Simulation summary

FeTi5Sb2 (No. 140) by r2SCAN -> mean atomic volume 17.4 Å3/atom; vs lab value: volume = 17.76 Å³/atom (diffraction)
tetragonal MoBaO4 by r²SCANh (remark: without LO-TO splitting) -> highest Γ-point phonon frequency 928 1/cm; vs lab value: highest zone-centre phonon = 892 cm⁻¹ (spontaneous Raman)
HfSn2 (P6222) by r²SCAN with the coupling to phonons -> r2SCAN Sommerfeld coefficient 3.65 mJ/(mol K²)
orthorhombic InS (No. 58), temperature: 300, carriers: holes, doping: 19 by r2SCAN -> hole mobility μ_h at 300 K along the second-highest-mobility axis (AMSET) 72 cm²/(V s), fraction of hole scattering due to polar phonons in the pure crystal at 300 K 95 %, inverse hole lifetime due to polar phonons in the impurity-free crystal at 300 K 51.7 per ps, hole drift mobility μ computed using AMSET at a carrier density of 10¹⁹ cm⁻³ and 300 K 87 cm²/(V s), electrical conductivity σ computed with AMSET for 10¹⁹ cm⁻³ hole doping at 300 K 140 S/cm, doping-optimised p-type AMSET power factor along the most favourable axis at 300 K 15.0 μW/(cm K²)
Sn7Co3 (No. 229) by r2SCAN -> mass density 8.69 g/cm3, energy above the lowest-energy combination of other phases 123 meV atom⁻¹, cohesion energy 3.58 eV atom⁻¹, DOS(E_F) 0.32 per eV per atom
In5Ni2Sc4 (No. 10), (100) surface, spin-paired calculation by r2SCAN -> E_surf 1.10 J/m²
NiZnGeO4 (No. 91), (110) surface by r²SCAN+U -> E_surf 1.31 J/m²
TiZr3Pb4O12 (No. 6) by r²SCANh, of the electrons alone, at long wavelengths -> optical birefringence 0.066, refractive index (RI) 2.307
GaV5C2 (No. 71) by r²SCAN, from the optical spectrum -> plasma frequency ω_p of the free electrons 3.24 eV
BiLaSr2O6 (No. 14) by r²SCAN+rVV10 -> mean atomic volume 15.7 Å3/atom
SiSe (No. 36), temperature: 600, bands: hse06, carriers: holes, doping: 19 by r²SCAN's bands fitted to HSE06's (with spin-orbit coupling) -> band gap used in the calculation (HSE06 with spin-orbit coupling) 0.90 eV
BaNaTeF (No. 129), wavelength: 230, thickness: 2000, diameter: 50, bias: 3, gap: HSE06, bands: semilocal by a photodiode's simulation (drift-diffusion, with HSE06's gap and AMSET on r²SCAN's bands) -> photodetector bandwidth 0.40 GHz, quantum efficiency under 230 nm illumination 100 %, bandwidth × quantum efficiency 0.40 GHz, saturation current density J_sat 22.7 A/cm²
Cu2AgAsTe4 (No. 121) by Boltzmann equation in r²SCAN (remark: without scattering by electrons) -> r2SCAN anisotropy ratio (max/min) of the lattice thermal conductivity κ_L at 300 K 1.37, κ_lat along the lowest-conductivity axis (T = 300 K, r²SCAN) 2.14 W m-1 K-1, directionally averaged lattice thermal conductivity κ_L at 300 K from the r2SCAN phonon BTE 2.67 W m-1 K-1
Ba3Pt2Zn2As4 (C2/m) by Meep, on r²SCAN -> WGP ER (λ = 365 nm) 25.5 dB, wire-grid polarizer transmittance at 365 nm 66 %
AlY5 (No. 12) by r²SCAN+rVV10 -> magnetic moment per atom 0.00 μ_B/atom
W4Nb (No. 12), (010) surface by r2SCAN -> E_surf 3.29 J/m²
Sc3SiN (Cmcm) by r2SCAN -> mass density 3.58 g/cm3, energy above the lowest-energy combination of other phases 72 meV atom⁻¹, cohesion energy 5.55 eV atom⁻¹, DOS(E_F) 0.58 per eV per atom
Ba3Sb2P (No. 189), temperature: 300 by Boltzmann equation in PBEsol -> PBEsol-BTE ⟨κ_lat⟩ at 300 K 1.47 W m-1 K-1, phonon thermal conductivity κ_ph in the direction where it is lowest, from the Boltzmann equation with the PBEsol functional at 300 K 1.38 W m-1 K-1, max/min anisotropy ratio of κ_lat at 300 K from Boltzmann transport calculations using the PBEsol functional 1.18, mean relative phonon linewidth at 300 K (BTE, PBEsol) 3.18 %, ratio of off-diagonal to total phonon thermal conductivity at 300 K in a PBEsol BTE calculation 8.04 %
HfO2 (No. 60) by r2SCAN -> bulk elastic modulus 191 GPa; vs lab value: HfO2 (PbCl2 type, Pnma): bulk modulus = 340 GPa
α-Ti (No. 194) by r2SCAN -> ρ(300 K) for 8 nm × 8 nm wire (r2SCAN, SOC-corrected where applicable) 59.4 μΩ cm, Drude relaxation time at 300 K (r2SCAN, with any spin-orbit correction) 6.8 fs, r2SCAN Ziman electron-phonon resistivity at 77 K, SOC-corrected where applicable 7.32 μΩ cm, bare plasma frequency from the r2SCAN functional, after any correction for spin-orbit effects 3.92 eV, temperature coefficient of the phonon-limited resistivity at 300 K (r2SCAN, with any spin-orbit correction) 0.364 % per K, resistivity anisotropy ρ_max/ρ_min (r2SCAN, with any spin-orbit correction) 1.04
anhydrite II (CaSO4) by r2SCAN (remark: without LO-TO splitting) -> highest Γ-point phonon frequency 1160 1/cm; vs lab value: highest zone-centre phonon = 1160 cm⁻¹ (Raman)
HfZn2O4 (No. 12) by Boltzmann equation in r²SCAN -> coherence fraction κ_C/(κ_P + κ_C) at 300 K from r2SCAN BTE calculations 2.03 %, max-to-min anisotropy ratio of the phonon thermal conductivity at 300 K from r²SCAN BTE calculations 2.10, lattice contribution to the thermal conductivity along the least conducting axis at 300 K, calculated by solving the BTE with the r²SCAN functional 8.01 W m-1 K-1, mean relative spectral width of the phonon modes at 300 K from Boltzmann transport theory at the r²SCAN level 2.21 %, r²SCAN-calculated mean κ_ph at 300 K 12.36 W m-1 K-1
Li3FeV4O12 (P1) by r²SCAN+U -> largest site-resolved magnetic moment 3.36 μ_B, saturation magnetic polarisation J_s 0.00 T, energy by which FM order is favored over the best competing order -4 meV per magnetic atom
olivine Cd2GeO4 by DD-RSH-CAM with spin-orbit coupling -> calculated bandgap difference (lowest direct − fundamental, DD-RSH-CAM) 0.00 eV